crystal & space group & case & expt. & theory & remark & result \\
\hline
trigonal VSnS$_{2}$Se$_{2}$ & P3m1, trigonal & (0001) in-plane biaxial strain of -1% & - & PBE+D3(BJ) & - & strain along the (0001) plane normal 0.706 % \\
tetragonal protactinium(IV) bromide & I4$_{1}$/amd, tetragonal & - & a = 8.824, c = 7.957 Å (diffraction), density = 5.9 g/cm³ (298 K) & PBEsol & - & lattice parameter along the a axis 8.762 Å; unit-cell edge length c 7.923 Å; density 6.012 g/cm³; nearest-neighbor distance averaged over all atoms 2.811 Å \\
hexagonal TiMoSi (titanium molybdenum silicide) & P$\bar{6}$2m, hexagonal & lattice fixed to that of TiCoSi & - & PBEsol & - & nearest-neighbor distance averaged over all atoms 2.370 Å; average of the 12 shortest interatomic distances from the Mo site 2.605 Å \\
CaAg4Cd2Sn & R-3m & - & - & r2SCAN+rVV10 & - & DOS near E$_{F}$ (about ±0.2 eV) 0.349 states/eV per atom \\
orthorhombic Ti$_{3}$MoSi$_{8}$ (titanium molybdenum silicide) & C222, orthorhombic & - & - & PBE & - & DOS near E$_{F}$ (about ±0.4 eV) 0.318 states/eV per atom \\
Sr2HfTiO6 & P4/mmm & at 3 GPa & - & PET-OMAD-S (machine-learned potential) & - & volume per atom 12.5 Å³ per atom \\
K2NiCl4 & P4/mmm & - & - & r2SCAN+rVV10 & - & effective mass of electrons 1.38 m_0 \\
LaBiAl2O6 & P42/mcm & at 12 GPa & - & HSEsol & doubtful: the step to a band edge, which was taken from another method's bands, may not hold here & calculated minimum direct band gap 4.465 eV \\
double perovskite tricalcium tungstate & - & - & a = 5.546, b = 5.809 Å (powder X-ray diffraction, on the paper's own axes) & PBE & - & lattice parameter along the a axis 5.582 Å; b-axis lattice constant 5.865 Å; unit-cell edge length c 9.809 Å; density 5.019 g/cm³; nearest-neighbor distance averaged over all atoms 2.057 Å; ∠(a, c) of the conventional cell 124.5 ° \\
trigonal Sc$_{2}$InN$_{3}$ (scandium indium nitride) & P$\bar{3}$m1, trigonal & - & - & PBEsol & - & effective mass of electrons 0.33 m_0 \\
TaWS$_{4}$ (tantalum tungsten sulfide) & - & two-dimensional structure & - & PBE & - & nearest-neighbor distance averaged over all atoms 2.437 Å; z$_{max}$ − z$_{min}$ of the atomic positions 3.138 Å; lattice parameter along the a axis 3.272 Å; b-axis lattice constant 5.685 Å; average of the 3 shortest interatomic distances from the S site 2.450 Å \\
V3WO8 & Cmmm & - & - & PET-OMat-S (machine-learned potential) & - & Voigt–Reuss–Hill shear modulus 76.39 GPa; Hill-averaged Young's modulus 202.2 GPa; Hill-averaged Poisson ratio 0.323; polycrystalline longitudinal elastic wave velocity v$_{l}$ 7.084 km/s; transverse acoustic velocity v$_{T}$ in polycrystalline form 3.620 km/s; Θ$_{D}$ (elastic) 542.4 K \\
tetragonal HfTiSi$_{2}$O$_{8}$ & I$\bar{4}$m2, tetragonal & - & - & PET-OMat-S (machine-learned potential) & - & volume per atom 10.5 Å³ per atom \\
Zn6MoWN8 & Pm & +1% biaxial strain in the (010) plane & - & PBEsol & - & calculated minimum direct band gap 2.498 eV \\
monoclinic GeSi$_{2}$N$_{4}$ & P2$_{1}$/m, monoclinic & - & - & HSE06@PBE & - & calculated band gap E$_{g}$ 5.22 eV \\
trigonal Cs$_{2}$PdC$_{2}$ (cesium palladium carbide) & P$\bar{3}$m1, trigonal & under an applied pressure of 2 GPa & - & PET-OMat-S (machine-learned potential) & - & minimum optical phonon frequency ω$_{min}$ at the Γ point (imaginary modes negative) 27.05 cm-1 \\
LaOs3Si2 & P6/mmm & - & - & PBEsol & - & lattice parameter along the a axis 5.565 Å; unit-cell edge length c 3.723 Å; density 12.74 g/cm³; nearest-neighbor distance averaged over all atoms 2.584 Å \\
cubic La$_{2}$TiVO$_{6}$ (lanthanum titanium vanadium oxide) & Fm$\bar{3}$m, cubic & - & - & PBEsol & - & net magnetization 0.14 μB per atom \\
monoclinic HgZn$_{5}$Te$_{6}$ (mercury zinc telluride) & Cm, monoclinic & under biaxial strain of -3% in the (100) plane, other dimensions fixed & - & r²SCAN & - & effective mass of electrons 0.11 m_0 \\
L10 AuCu & P4/mmm, tetragonal & - & volume = 14.39 Å³/atom (diffraction) & LDA & - & volume per atom 13.8 Å³ per atom \\
monoclinic Ga$_{2}$AlN$_{3}$ (gallium aluminum nitride) & Cm, monoclinic & (001) in-plane biaxial strain of -0.75% & - & PBEsol & - & effective mass of electrons 0.22 m_0 \\
trigonal Pb$_{3}$HfZrNbO$_{9}$ & P3m1, trigonal & - & - & MACE-MPA-0 (machine-learned potential) & - & Voigt–Reuss–Hill shear modulus 35.47 GPa; Hill-averaged Young's modulus 96.96 GPa; elastic modulus C$_{11}$ 206.5 GPa; elastic modulus C$_{12}$ 97.76 GPa; elastic modulus C$_{13}$ 81.14 GPa; elastic modulus C$_{33}$ 167.2 GPa \\
monoclinic indium metaphosphate & Cc, monoclinic & (001) in-plane biaxial strain of +1.6% & unstrained InP3O9 (Cc): volume = 13.12 Å³/atom (diffraction) & SevenNet-0 (machine-learned potential) & - & volume per atom 14.2 Å³ per atom \\
HT-lithium cobaltate & - & ε = +4.5% along [0001], all other strain components zero & - & PBEsol & - & minimum optical phonon frequency ω$_{min}$ at the Γ point (imaginary modes negative) 193.4 cm-1 \\